Q: What does r²SCAN give for 24R-SiC?
A: The atomic volume is 10.3 Å³/atom.
When it is measured, the volume is 10.37 Å³/atom (24-layer polytype, diffraction).

Task: estimate the PBE+rVV10L result for monoclinic Ag2 As2 S3 Se2 Te1 in Cm (remark: doubtful: it includes the strain energy of another functional's geometry).
Answer: ΔEf 0.02 eV per atom

Task: estimate the PBEsol result for rhombohedral Li3 Ni3 O8 V1 in R-3m.
Answer: calculated band gap 0.00 eV

Q: What does PBEsol give for WO3 in Pm-3m (+2% uniaxial strain along [001], other dimensions held)?
A: The strain energy Es is 10.01 meV/atom and the uniaxial stress σ (positive in tension) is 11.68 GPa.